DFT results

Formula, Symmetry, Case, Method, Remark, Calculated band-gap energy [eV], expt.
Si₇C, No. 6, using the Ge₇C cell parameters, HSE12s, doubtful, 0.22, -
alpha-AuO₂F₆, -, at a pressure of 1 GPa, HSE06+D3(BJ), -, 2.11, -
InTe, No. 225, (111) plane strained biaxially by -1.2%, HSE06 hybrid DFT, -, 0.00, "unstrained InTe (I4/mcm): band gap 0.22 eV (polycrystal, optical absorption)"
WCu2Ni, I4/mmm, -, HSE06 hybrid DFT, -, 0.00, -
ReFeNi, P3m1, -, HLE17, not the ground state, 0.00, -
Al₄SiGe₃P₄, No. 8, +2% biaxial (001) strain at constant perpendicular cell length, HSE06 hybrid DFT, -, 1.14, -
Ga₃Al₂P₂N₃, No. 160, -, HSE06 hybrid DFT, -, 0.00, -
PbZn2Te3, Imm2, on the lattice of HgZn2Te3, DD-r2SCANH, -, 1.35, -
W₃MoSe₂Te₆, No. 156, -, PBE0, -, 1.28, -
ordered Sn₀.₅Ge₀.₅O₂, No. 119, (001) plane strained biaxially by -0.8%, evGW@r2SCAN, -, 4.16, -
InB₄P₃As₂, No. 44, -, r2SCAN meta-GGA, -, 0.28, -
ordered MgS₀.₅Te₀.₅, No. 122, -, r2SCAN meta-GGA, -, 3.12, -
HfAu₄, No. 87, under uniaxial strain of -0.5% in the [001] direction, r2SCAN+SOC, -, 0.00, -
W₂SnSe₄STe, No. 8, -, rVV10, -, 0.00, -
InAl2P3, Immm, on the lattice of GaAl2P3, HSE06 hybrid DFT, -, 0.00, -
MgAg₂SnTe₄, No. 82, under uniaxial strain of -2.4% in the [100] direction, HSE06 hybrid DFT, -, 1.15, -